Calculated properties

compound, space group, system, experiment, theory, remark, result
orthorhombic Au2Pd3Ti, No. 65, -, -, optB86b-vdW, -, calculated band gap 0.00 eV
trigonal TiSnSSe3, No. 156, -, -, r2SCAN+D3(BJ), -, volume 23.4 Å³/atom
tetragonal Zn2Au4HfMg, No. 123, -, -, r²SCAN, -, volume 17.1 Å³/atom
SrPtP, P-6m2, -, -, RPA@r2SCAN, -, E_form -1.11 eV per atom
rhombohedral AlPd2La, No. 166, -, -, GGA-PBEsol, -, volume 20.2 Å³/atom
Pt5InAs, P4/mmm, -, -, AM05, -, volume 16.1 Å³/atom
orthorhombic Li2RbCsBr2Cl2, No. 38, -, -, PET-OMat-S (machine-learned potential), -, highest Γ-point phonon frequency of the simulation cell 332.2 cm-1
tetragonal Au2AgCaBa, No. 119, -, -, HSE, doubtful: it includes the strain energy of another functional's geometry, E_form -0.56 eV per atom
rhombohedral In2Mg2O5, No. 160, "+3% uniaxial strain along [0001], other dimensions held", -, r2SCAN+D3(BJ), -, mean clamped-ion dielectric constant 3.688; long-wavelength index of refraction (isotropic average) 1.920; double refraction (ne − no) -0.053
triclinic Ge3C5, No. 1, -, -, HISS+SOC, doubtful, calculated direct band gap 2.167 eV
ZrNi2Si2, I4/mmm, +2.4% biaxial strain in the (001) plane, -, TM, -, density of states within about 0.2 eV of the Fermi energy 0.528 states/eV per atom; energy relative to the unstrained structure 10.74 meV/atom; mean in-plane stress (negative in compression) 5.491 GPa
La2CoNiO6, R-3, +3.6% shear strain between [11-20] and [1-100], -, GGA-PBEsol, doubtful; without LO-TO splitting, highest phonon wavenumber at q = 0 (without LO–TO splitting) 575 cm-1
Ba2SrZn, P4/mmm, -, -, GGA-PBEsol, without LO-TO splitting, highest phonon wavenumber at q = 0 (without LO–TO splitting) 104 cm-1
tetragonal Pd5ZnV2, No. 139, -, -, GGA-PBEsol, without LO-TO splitting, highest phonon wavenumber at q = 0 (without LO–TO splitting) 250 cm-1
orthorhombic IrMn, No. 51, -, -, r²SCAN, not the ground state; doubtful, density of states within about 0.2 eV of the Fermi energy 0.807 states/eV per atom; Fermi velocity averaged over the Fermi surface 4.002 10⁵ m/s
monoclinic TiVGe4, No. 12, -, -, r²SCAN, -, volume 15.3 Å³/atom
HfVSi2O7, C2, -, -, GGA-PBEsol, -, net magnetic moment μ 0.27 μB/atom
orthorhombic CaSr3S4, No. 65, -, -, MACE-MPA-0 (machine-learned potential), -, E_form -2.14 eV per atom
orthorhombic HgPbSTe, No. 25, on the lattice of CdHgSTe, -, r²SCAN, -, lowest optical-branch frequency at the BZ center (negative for an imaginary mode) -73.83 cm-1
anatase (TiO2), -, +0.5% uniaxial strain along [110], "unstrained TiO2 (anatase, I41/amd): smallest direct gap = 3.5 eV", DD-RSH-CAM, -, calculated direct band gap 4.847 eV
Ag2Pd2Al3, Imm2, -, -, r²SCAN, -, Pd–neighbour distance averaged over the 12 closest atoms 2.824 Å
chalcopyrite GaCuS2, -, -2% uniaxial strain along [110], unstrained GaCuS2 (I-42d): volume = 18.75 Å³/atom (diffraction), HSE, -, volume 18.8 Å³/atom
orthorhombic NbInO4, No. 30, -1.2% biaxial strain in the (001) plane, -, GGA-PBEsol, -, energy relative to the unstrained structure 3.001 meV/atom; mean in-plane stress (negative in compression) -3.306 GPa
tetragonal AlZnTi2, No. 139, -, -, GGA-PBEsol, -, density of states within about 0.2 eV of the Fermi energy 0.936 states/eV per atom; Fermi velocity averaged over the Fermi surface 3.276 10⁵ m/s; Voigt–Reuss–Hill shear modulus 56.27 GPa; Young's modulus (Voigt–Reuss–Hill average) 146.1 GPa; elastic modulus C11 173.9 GPa; elastic modulus C12 77.41 GPa